First-principles data

With DFT (r2SCAN), we obtain for LaAuIn5 (P4/mmm) a B0 of 61 GPa.

With G0W0+BSE, we obtain for KLiWO4 (I-4) a lowest direct exciton binding energy of 3.515 eV, an energy of the lowest optically active exciton of 4.502 eV and an index of refraction n at a wavelength of 589 nm accounting for electron-hole attraction of 1.595.

With LDA+U, we obtain for LaCuF6 (R-3) a net magnetic moment μ of 0.25 μ_B/atom.

With DFT (r2SCAN), we obtain for Ni2CuSn (P4/mmm) (same cell size and shape as Pd2CuSn) a density of states within about 0.2 eV of the Fermi energy of 0.594 states/eV per atom, an average vF of 4.471 10⁵ m/s, a Hill shear modulus of 33.95 GPa, a Hill Young's modulus EH of 86.21 GPa, an elastic modulus C11 of 101.2 GPa and an elastic modulus C12 of 41.69 GPa.

Calculations on CrMn2Pt (Fm-3m) with DFT (r2SCAN) (remark: doubtful: the run may have ended in a false, metastable or unconverged electronic or spin state) yield a density of states within about 0.2 eV of the Fermi energy of 1.020 states/eV per atom, an average vF of 1.859 10⁵ m/s, a spin polarization near the Fermi level of 52.80 %, a Hill shear modulus of 51.14 GPa, a Hill Young's modulus EH of 136.5 GPa and an elastic modulus C11 of 163.0 GPa.

With HSE06+D3(BJ), we obtain for laitakarite (Bi4Se3) (R-3m) (+1.2% uniaxial strain parallel to [0001]) a V/N of 28.9 Å3/atom. Measurements on unstrained Bi4Se3 (R-3m) find a volume of 30.08 Å³/atom (diffraction).

Calculations on TiNbCo2Si4 (P-4m2) with hybrid DFT (HSE06) (remark: doubtful: the average over energy may be far from the value at the Fermi level itself, and can even change the other way) yield a density of states within about 0.2 eV of the Fermi energy of 0.449 states/eV per atom.

Calculations on SnNi3 (I4/mmm) with PET-OMat-S (machine-learned potential) yield an elastic modulus C44 of 80.01 GPa, an isotropic Poisson ratio (VRH) of 0.331, a longitudinal sound velocity vl (polycrystalline) of 5.051 km/s, a polycrystalline transverse sound velocity of 2.537 km/s and a Debye temperature from elastic constants of 360.9 K.

Calculations on BiAsTe3 (R3m) with r²SCAN+D3(BJ) yield a V/N of 31.3 Å3/atom.

With HSE06+D3(BJ), we obtain for C2H6N10S2 (P-1) (pressure: 6 GPa) a theoretical minimum direct band gap of 2.959 eV.

Calculations on Mn2Rh3P (P-3m1) with DFT (PBEsol) yield a ρ of 9.505 g/cc, a mean nearest-neighbour distance of 2.543 Å, an a-axis length of 4.185 Å, a unit-cell edge length c of 5.179 Å and a ⟨d⟩ from the P site to its 8 NNs of 2.551 Å.

With DFT (r2SCAN), we obtain for CaPdSn2 (Cmcm) (at 4 GPa) a density of states within about 0.2 eV of the Fermi energy of 0.307 states/eV per atom.

Calculations on C5H7N11O6 (P-1) (pressure: 0.5 GPa) with rVV10 yield a theoretical band gap of 1.45 eV.

Calculations on AuRhO2 (R-3m) with DFT (PBEsol) yield a V/N of 12.4 Å3/atom.

With EAM (force field), we obtain for TiTa (Pmmn) a B0 of 142 GPa.

Calculations on HfMnRhGe (F-43m) with BLYP yield an isotropic Poisson ratio (VRH) of 0.352, a longitudinal sound velocity vl (polycrystalline) of 4.645 km/s, a polycrystalline transverse sound velocity of 2.219 km/s and a Debye temperature from elastic constants of 297.8 K.

With optPBE-vdW, we obtain for C6H3F5O3Se (P-1) (pressure: 1 GPa) a V/N of 10.9 Å3/atom.

With PET-MAD-S 1.6 (machine-learned potential), we obtain for ordered Pt2AuIn0.5Ga0.5 (P4/mmm) an elastic modulus C44 of 52.38 GPa, an isotropic Poisson ratio (VRH) of 0.361, a longitudinal sound velocity vl (polycrystalline) of 3.583 km/s, a polycrystalline transverse sound velocity of 1.669 km/s and a Debye temperature from elastic constants of 220.7 K.

With GFN1-xTB (tight binding), we obtain for TaW3S2Se6 (P-6m2) a V/N of 18.3 Å3/atom.

Calculations on Co2NiAl5 (I4mm) (+1.2% uniaxial strain parallel to [100]) with DFT (r2SCAN) yield a unit-cell edge length c of 12.12 Å, a ρ of 5.239 g/cc, a mean nearest-neighbour distance of 2.477 Å, a minimum first-shell distance around Co of 2.447 Å, a maximum distance from Co to its first-shell neighbors of 3.043 Å and a mean ε_trans of -0.586 %.

Calculations on Co6NbSi4 (P-6m2) with DFT (PBEsol) yield a density of states within about 0.4 eV of the Fermi energy of 0.798 states/eV per atom.

With rev-vdW-DF2, we obtain for L10 AuCu (P4/mmm) (-0.8% uniaxial strain along [110]) (remark: doubtful) an average vF of 9.307 10⁵ m/s.

Calculations on CsGaCl3 (Fm-3m) with SevenNet-0 (machine-learned potential) yield a Hill shear modulus of 11.06 GPa, a Hill Young's modulus EH of 28.31 GPa, an energy difference ΔE with respect to the Pm-3m phase of -34.54 meV per atom, an isotropic Poisson ratio (VRH) of 0.279, a longitudinal sound velocity vl (polycrystalline) of 3.239 km/s and a polycrystalline transverse sound velocity of 1.792 km/s.

Calculations on Mn6Bi2P (P-62m) (opposite spins on successive (0001) layers) with DFT (r2SCAN) (remark: doubtful) yield a V/N of 18.2 Å3/atom.